DFT results

1. rock-salt SnSe [Fm-3m]: r²SCAN with spin-orbit coupling signed inversion gap at the r2SCAN level (positive if normal, negative if inverted) -0.60 eV
2. Co6Fe(010) slab [C2/m]: r2SCAN meta-GGA WF 4.87 eV
3. Sr8Ca15VSb16 [Cm]: HSEsol density ρ 3.92 g/cm3, decomposition energy ΔEd (compound minus competing phases) 26 meV per atom
4. ZrNi2Ge(20-23) slab [P6_3/mmc]: r2SCAN meta-GGA surface energy 2.14 J/m^2
5. Zn2Na2Se3(11-1) slab [C2/c]: r²SCAN+rVV10 surface energy 0.47 J/m^2
6. ZnAg2SiO4 [Pc]: r2SCAN meta-GGA depth of the hole polaron level 1.32 eV, EST (hole) 0.53 eV
7. CsEuMo2O8 [Pccm]: r2SCAN meta-GGA (remark: the magnetic order is undecided) largest site-resolved magnetic moment 5.93 μB, net magnetization 0.35 T, min(E_non-FM) − EFM 0.0 meV per magnetic atom
8. HgPb2O2F2 [C2/m]: HSE06+D3 computed smallest direct gap 3.93 eV, computed energy gap including spin-orbit interaction 3.54 eV, density ρ 8.78 g/cm3, decomposition energy ΔEd (compound minus competing phases) 43 meV per atom
9. scheelite-type calcium molybdate: HSE06 hybrid DFT computed bandgap energy 4.89 eV [observed: band gap = 4.76 eV (single crystal, optical absorption edge)]
10. Mg2TaN3 [Cmc21], neutral N vacancy: r2SCAN meta-GGA vacancy-induced change in total magnetic moment 1 μB
11. BeGeP2 [I-42d]: HSE06 hybrid DFT net magnetization 0.00 μB/atom
12. Ca4LaTe5 [I4/mmm]: r²SCAN+rVV10, quasi-harmonic to first order r²SCAN orientation-averaged coefficient of linear thermal expansion at 300 K 13.3 10⁻⁶/K, r²SCAN mean coefficient of linear thermal expansion (CLTE) between 300 and 1000 K 13.7 10⁻⁶/K, Grüneisen γ (300 K, r²SCAN) 1.43, αV BT (300 K, r²SCAN) 1.77 MPa/K
13. CdSmCsTe3 [Cmcm]: r²SCAN+rVV10 density ρ 5.71 g/cm3, decomposition energy ΔEd (compound minus competing phases) -24 meV per atom [observed: density = 5.689 g/cm³ (orthorhombic, calculated from X-ray cell)]
14. Fe2Ge3O8(100) slab [C2/m]: r²SCAN+U Ead of H2O on a metal(loid) cation -0.86 eV, Ead of NH3 on a metal(loid) cation -1.11 eV, adsorption energy difference (H2O minus NH3) at a metal or metalloid cation site 0.25 eV
15. yttrium(III) selenide [Fddd]: a search for surface states (r²SCAN) (remark: may differ on a face or cut of like energy) computed intrusion of empty surface bands into the bulk gap 0.00 eV, computed band gap narrowing due to occupied surface states 0.15 eV, computed energy range of the band gap covered by surface states 0.15 eV
16. Al3Pr4Si [Pmm2]: r2SCAN meta-GGA (remark: 4f moments left out) net magnetization 0.00 μB/atom
17. Ni3Fe2 [C2/m]: r2SCAN meta-GGA density ρ 8.62 g/cm3, decomposition energy ΔEd (compound minus competing phases) 41 meV per atom, cohesive energy Ec 4.73 eV/atom, DOS at EF 0.66 per eV per atom
18. Sr2NiUO6 [P21/c], (010) surface: HSE06, as a correction to r²SCAN+U+rVV10 (remark: about 1.9 eV less on a face of like energy) HSE06 depth of the valence band maximum below the vacuum level 6.64 eV, depth of the HSE06 conduction band edge below the vacuum level at the most stable surface 3.42 eV
19. Pd8Sc [I4/mmm]: r²SCAN+rVV10 E_form -0.42 eV/atom
20. TcZr2 [Cmcm]: r2SCAN meta-GGA E_form -0.31 eV/atom
21. Al2Ca3P4 [C2/c], carriers: electrons: HSE06 hybrid DFT smallest principal electron effective mass (HSE06) 0.51 m0, largest principal electron effective mass (HSE06) 1.47 m0, assured electron DOS mass mde calculated with the HSE06 hybrid functional 1.01 m0, HSE06 conduction-band complexity factor 1.4, assured n-type complexity factor calculated with the HSE06 hybrid functional 1.4, HSE06 minimum direct CB1–CB2 splitting near the CBM 0.17 eV
22. Ti2SrBa2O7 [I4/mmm]: HSE06 hybrid DFT computed smallest direct gap 3.63 eV, computed energy gap including spin-orbit interaction 3.48 eV, density ρ 5.74 g/cm3, decomposition energy ΔEd (compound minus competing phases) 22 meV per atom
23. In5Pt3Y2(100) slab [Cmc2_1]: r2SCAN meta-GGA WF 4.16 eV
24. ZnNi2La2 [Immm]: r2SCAN meta-GGA E_form -0.32 eV/atom